Simulation summary

Task: estimate the DFT-r2SCAN result for the Pt2PdMg8(0 1 3) surface (space group Immm, No. 71).
Answer: work function 3.4 eV

Q: What does DFT-r2SCAN give for the In3Li8(10-14) surface (space group R-3m, No. 166)?
A: The work function is 3.0 eV.

Task: estimate the DFT-PBEsol result for the Ni3Zr2Si(20-23) surface (space group P6_3/mmc, No. 194) (without spin polarization).
Answer: surface energy 2.3 J/m2

Q: What does DFT-r2SCAN give for Ca5Cu2N4 (space group P4/ncc)?
A: The theoretical band gap is 0.5 eV.

Q: What does r²SCANh give for Nb8MgY7O32 (space group P1, No. 1)?
A: The density is 5.43 g/cm³ and the energy above competing phases is 46 meV/atom.

Q: What does DFT-r2SCAN give for GaHo3Se2 (space group Immm, No. 71)?
A: The volume is 24 Å³/atom.

Task: estimate the r²SCAN+rVV10 result for the CuTi5Sb3(10-10) surface (space group P6_3/mcm, No. 193).
Answer: surface energy 1.5 J/m2

Task: estimate the r²SCAN+rVV10 result for Au3In20NbSe32 (space group Cm).
Answer: theoretical band gap 0.0 eV

Task: estimate the r²SCAN+U result for a neutral O vacancy in LaCrTeO6 (space group P-31c) (O-rich).
Answer: formation energy 3.7 eV

Task: estimate the rev-vdW-DF2 result for HfPt11S24 (space group R-3, No. 148).
Answer: volume 19 Å³/atom

Q: What does PET-MAD, on structures that it relaxed and DFT didn't give for the (10-10) surface of Hf3Pd2In3 (space group P-62m) (remark: on (10−10), next to Hf and In)?
A: The energy of CO's fragments side by side by a learned potential, which relaxed the structures is -2.41 eV.

Q: What does DFT-r2SCAN give for Al2Sr3O6 (space group I4/mmm, No. 139)?
A: The density is 4.83 g/cm³, the energy above competing phases is 43 meV/atom and the cohesive energy is 5.86 eV/atom.

Task: estimate the DFT-r2SCAN result for Ta63HfN64 (space group Fm-3m, No. 225).
Answer: density 15.06 g/cm³, energy above competing phases 367 meV/atom, cohesive energy 7.36 eV/atom and states at Fermi level 0.30 per eV per atom

Q: What does DFT-r2SCAN give for Y4Ti3SnO14 (space group R-3m)?
A: The shear modulus is 108 GPa and the Young's modulus is 274 GPa.

Task: estimate the DFT-r2SCAN result for the PtHfGe(1 1 2) surface (space group Pnma, No. 62).
Answer: surface energy 1.7 J/m2

Q: What does revTPSS give for inverse perovskite InSc3N?
A: The volume is 18 Å³/atom.
In the lab, it shows a volume of 17.60 Å³/atom (diffraction).

Task: estimate the DFT-r2SCAN result for LiKS (space group P4/nmm, No. 129).
Answer: formation energy -1.4 eV/atom

Task: estimate the DFT-r2SCAN result for the ordered Hf0.75Zr0.125Ti0.125(0001) surface (space group P-6m2, No. 187) (remark: on the Hf3Ti side of (0001), with the saddle 0.66 eV below the gas).
Answer: barrier to splitting gaseous H2O in r2SCAN 0.00 eV

Q: What does DFT-r2SCAN give for Ba7Hg31 (space group P-6m2)?
A: The volume is 28 Å³/atom.

Task: estimate the r²SCAN+rVV10, against HSE06's band edges result for a barium-for-erbium substitution in ZnErRbSe3 (space group Cmcm, No. 63) (remark: 4f levels left out).
Answer: defect's acceptor level, above the valence-band top 0.73 eV and defect's deepest level, from the nearer band edge 0.73 eV

Task: estimate the DFT-r2SCAN result for Al2Mn (space group Immm, No. 71).
Answer: largest atomic moment 2.64 μB, magnetisation 0.00 T, size of the spin polarisation at Fermi level 0.00 % and lead of parallel spins over the best other order -72 meV per magnetic atom

Task: estimate the r²SCAN+rVV10 result for Er4BTe3 (space group Cmmm, No. 65).
Answer: formation energy -1.3 eV/atom

Task: estimate the r²SCAN+rVV10 result for orthorhombic Ta2Bi2CaO9.
Answer: density 8.73 g/cm³, energy above competing phases -31 meV/atom and cohesive energy 6.21 eV/atom

Task: estimate the DFT-r2SCAN result for Sc31YSr16O64 (space group Cm, No. 8).
Answer: density 4.58 g/cm³, energy above competing phases 34 meV/atom and cohesive energy 6.64 eV/atom

Task: estimate the DFT-r2SCAN result for μ-Co7Nb6.
Answer: energy of the cheapest swap of two unlike atoms 0.58 eV

Q: What does HSE06 with spin-orbit coupling give for BiSe2 (space group C2/m)?
A: The excess of the least direct gap over the band gap by HSE06 with spin-orbit coupling is 0.20 eV and the narrowing of HSE06's band gap by spin-orbit coupling is 0.54 eV.

Task: estimate the DFT-r2SCAN result for V6Ta7 (space group R-3m, No. 166).
Answer: formation energy -0.1 eV/atom

Task: estimate the vdW-DF3-opt2 result for Sr4Te3 (space group R-3m, No. 166).
Answer: formation energy -1.5 eV/atom

Q: What does DFT-r2SCAN give for the Cr2Ti2C3(10-17) surface (space group R-3m, No. 166) (without spin polarization)?
A: The surface energy is 1.6 J/m2.

Q: What does r²SCAN+rVV10 give for the (111) surface of Zr8C3N2 (space group C2/m)?
A: The surface energy is 2.4 J/m2.

Task: estimate the r²SCAN+rVV10 result for Sm2Se2S (space group Cmcm, No. 63) (remark: 4f moments left out).
Answer: magnetic moment 0.0 μB/atom

Task: estimate the DFT-r2SCAN result for CdPb2TeO6 (space group C2/c, No. 15).
Answer: density 8.83 g/cm³, energy above competing phases 5 meV/atom and cohesive energy 3.88 eV/atom
As measured, CdPb2TeO6 (monoclinic) has a density of 8.932 g/cm³ (calculated from X-ray cell).